Computed values

Q: What does PBE+U give for Gd2Fe17B2 [C2/m, no. 12]?
A: The net magnetic moment is 1.05 μB/atom.

Q: What does DFT (PBE) give for ordered Cd0.5Zn0.5S [P3m1, no. 156] ((0001) biaxial strain, ε = +2.4%)?
A: The energy relative to the unstrained cell is 7.987 meV/atom and the mean in-plane stress, positive in tension is 2.382 GPa.

Task: estimate the PBE+D3(BJ) result for Bi2Te3-type In2Te3 [R-3m] (+1.2% biaxial strain in the (0001) plane).
Answer: strain normal to the (0001) plane -1.305 %

Q: What does PET-OMat-S (machine-learned potential) give for Ag2ZnGeS4 [I-4, no. 82] ((001) biaxial strain, ε = -1.5%)?
A: The volume is 21.9 Å³/atom.

In experiments on Al (Fm-3m), the volume is 16.60 Å³/atom (diffraction).
Q: What does EAM (force field) give for hexagonal close-packed Al?
A: The volume is 17.0 Å³/atom.

In the lab, CdSe (P63mc) shows a band gap of 1.7 eV (hexagonal).
Q: What does GLLB-SC give for wurtzite CdSe?
A: The calculated smallest direct gap is 1.456 eV.

Task: estimate the r2SCAN meta-GGA result for a sheet of TiTe2 (+3.6% biaxial strain in its plane).
Answer: density of states within about 0.2 eV of the Fermi level 0.322 states/eV per atom

Q: What does GFN1-xTB (tight binding) give for ordered Sn0.5Ge0.5 [Imm2, no. 44] ((010) biaxial strain, ε = -1%)?
A: The volume is 28.3 Å³/atom.

In the lab, unstrained Co3S4 (Fd-3m) shows a volume of 14.84 Å³/atom (diffraction).
Task: estimate the DFT (PBEsol) result for Co3S4 [Fd-3m] (-1.5% uniaxial strain along [001]).
Answer: volume 13.6 Å³/atom

Q: What does RPBE give for ordered CrSe0.5Te0.5 [Amm2, no. 38]?
A: The density of states within about 0.4 eV of the Fermi level is 0.646 states/eV per atom and the largest spin moment on one atom is 3.400 μB.

Q: What does r2SCAN meta-GGA give for Ga2AlNAs2 [I-4m2, no. 119] (remark: doubtful: it includes the strain energy of another functional's geometry)?
A: The formation energy is -0.30 eV/atom.

Task: estimate the DFT (PBEsol) result for CdZnSn2O6 [R3, no. 146] ((0001) biaxial strain, ε = +1%).
Answer: volume 12.3 Å³/atom

Q: What does PBE0 give for ordered Sn0.25Si0.75 [P-4m2, no. 115]?
A: The calculated band gap is 1.57 eV.

When unstrained Sc2O3 (Ia-3) is measured, the volume is 11.92 Å³/atom (diffraction).
Q: What does DFT (PBEsol) give for Sc2O3 [R3m, no. 160] (uniaxial strain ∥ [11-20]: -2.4%)?
A: The volume is 12.0 Å³/atom.

Task: estimate the MACE-MPA-0 (machine-learned potential) result for In3Al3B2N8 [P3m1].
Answer: volume 11.3 Å³/atom

Task: estimate the DFT (PBE) result for CrMoN2 [P3m1, no. 156] (applied [11-20]–[0001] shear of +2.25%) (remark: doubtful).
Answer: calculated band gap 0.00 eV

Q: What does PBE+D3(BJ) give for WSTe [P-6m2, no. 187]?
A: The lattice constant a is 3.312 Å, the lattice constant c is 12.97 Å, the density is 9.259 g/cm³ and the mean distance to the nearest neighbour is 2.572 Å.

Q: What does vdW-DF-C09 give for CoAu2AgSn4 [P2/m]?
A: The net magnetic moment is 0.00 μB/atom.

Task: estimate the SCAN result for Sc6NiTe2 [P-62m, no. 189] (remark: doubtful: it includes the strain energy of another functional's geometry).
Answer: formation energy -0.75 eV/atom

Q: What does DFT-LDA give for Sm2YCdZn4 [R-3m, no. 166] (uniaxial strain ∥ [0001]: -1%)?
A: The volume is 20.3 Å³/atom.

Task: estimate the DFT (PBEsol) result for TiCo [Pm-3m, no. 221] ((001) biaxial strain, ε = -1.5%) (remark: not the ground state; doubtful).
Answer: density of states within about 0.2 eV of the Fermi level 1.166 states/eV per atom

Experiment gives ZnS (F-43m) a formation enthalpy of -203 kJ/mol, or -1.05 eV/atom (β).
Q: What does DFT (PBEsol) give for zinc-blende ZnS (remark: doubtful: the k-mesh, or the interpolation on it, may be too coarse)?
A: The formation energy is -0.82 eV/atom.

Q: What does r2SCAN meta-GGA give for NaZnVF6 [P4_2nm, no. 102]?
A: The calculated gap between filled and empty bands at the mesh's k-points, which can be wider than the band gap (0 if under 0.1 eV) is 1.11 eV.

Task: estimate the DFT-LDA result for VSnSe4 [P3m1].
Answer: net magnetic moment 0.18 μB/atom

Q: What does DFT (PBEsol) give for CuZn6O7 [R3m]?
A: The density is 5.767 g/cm³, the mean distance to the nearest neighbour is 1.960 Å, the lattice constant a is 3.211 Å, the lattice constant c is 54.94 Å and the mean distance from the Cu site to its 4 nearest neighbours is 1.954 Å.

Q: What does HSEsol give for a sheet of HfSSe (+2.25% in-plane biaxial strain)?
A: The calculated smallest direct gap is 2.395 eV.

Task: estimate the PBE+U result for Mn3TeO6 [R-3, no. 148].
Answer: net magnetic moment 0.00 μB/atom

Task: estimate the DFT (PBE) result for ordered Hf0.5Ti0.5S2 [P-4m2, no. 115] (at a pressure of 12 GPa).
Answer: change in volume -9.924 %

Task: estimate the r2SCAN meta-GGA result for epsilon-LiV2O5.
Answer: density 3.412 g/cm³, mean distance to the nearest neighbour 1.777 Å, lattice constant a 3.571 Å, lattice constant b 11.26 Å, lattice constant c 4.570 Å and mean distance from the Li site to its 8 nearest neighbours 2.423 Å

Q: What does r2SCAN meta-GGA give for ZrSi3O8 [P3, no. 143]?
A: The calculated smallest direct gap is 5.680 eV.

Q: What does DFT (PBE) give for ordered CdS0.75Se0.25 [P3m1, no. 156] (at a pressure of 2 GPa)?
A: The lattice constant a is 4.190 Å, the lattice constant c is 13.67 Å, the density is 4.994 g/cm³, the mean distance to the nearest neighbour is 2.551 Å, the shortest distance from S to its first shell of neighbours is 2.536 Å and the longest distance from S to its first shell of neighbours is 2.548 Å.

Task: estimate the PET-MAD-S 1.6 (machine-learned potential) result for AgCu3Ni2Sn2 [Amm2, no. 38] ((010) biaxial strain, ε = +1.5%).
Answer: volume 14.4 Å³/atom